First-principles data

Cd4STe3 (space group I-42m) was studied in r2SCAN (remark: doubtful), where its relative permittivity ε_r (electronic contribution, averaged over directions) equals 7.132 and its long-wavelength index of refraction (isotropic average) equals 2.671.
Within PBEsol, Na4HCl2Br (space group P2/m) is found to have a relative permittivity ε_r (electronic contribution, averaged over directions) of 2.802 and a long-wavelength index of refraction (isotropic average) of 1.674.
Within PBEsol, NbTaSc2O8 (space group P-1) is found to have a relative permittivity ε_r (electronic contribution, averaged over directions) of 5.615 and a long-wavelength index of refraction (isotropic average) of 2.369.
Within r2SCAN, Ga2MgSiO6 (space group I4/m) (remark: doubtful) is found to have a relative permittivity ε_r (electronic contribution, averaged over directions) of 4.864 and a long-wavelength index of refraction (isotropic average) of 2.205.
CaAl2TiO6 (space group R3) was studied in r2SCAN+D3(BJ)-ATM, where its relative permittivity ε_r (electronic contribution, averaged over directions) equals 4.055, its long-wavelength index of refraction (isotropic average) equals 2.014 and its optical anisotropy Δn (n_e − n_o) equals -0.091.
AlAuSe2 (space group P2/c) was studied in PBEsol (remark: doubtful), where its relative permittivity ε_r (electronic contribution, averaged over directions) equals 10.75 and its long-wavelength index of refraction (isotropic average) equals 3.279.
SnCd2SiP4 (space group I-4) (+2.4% biaxial strain parallel to (110)) was studied in r2SCAN (remark: doubtful), where its relative permittivity ε_r (electronic contribution, averaged over directions) equals 10.41 and its long-wavelength index of refraction (isotropic average) equals 3.226.
Within r2SCAN, AlGaIn2Se4 (space group C2) (biaxially strained by +4.5% in the (001) plane, cell otherwise fixed) is found to have a relative permittivity ε_r (electronic contribution, averaged over directions) of 7.580 and a long-wavelength index of refraction (isotropic average) of 2.753.
Within r2SCAN, B3 BeSe (-0.5% biaxial strain parallel to (001)) is found to have a relative permittivity ε_r (electronic contribution, averaged over directions) of 5.578, a long-wavelength index of refraction (isotropic average) of 2.362 and an optical anisotropy Δn (n_e − n_o) of 0.007. In the lab, unstrained BeSe (F-43m) shows an electronic permittivity of 6.1.
Within r2SCAN+D3(BJ)-ATM, GaNaFr2F6 (space group Fm-3m) is found to have a relative permittivity ε_r (electronic contribution, averaged over directions) of 2.384, a long-wavelength index of refraction (isotropic average) of 1.544 and an optical anisotropy Δn (n_e − n_o) of 0.000.
InRb3P2 (space group Ibam) (constrained to the K3InP2 lattice) was studied in r2SCAN (remark: doubtful), where its relative permittivity ε_r (electronic contribution, averaged over directions) equals 5.780 and its long-wavelength index of refraction (isotropic average) equals 2.404.
Sr2SeS2 (space group C2/m) was studied in PBEsol (remark: doubtful), where its relative permittivity ε_r (electronic contribution, averaged over directions) equals 6.501 and its long-wavelength index of refraction (isotropic average) equals 2.550.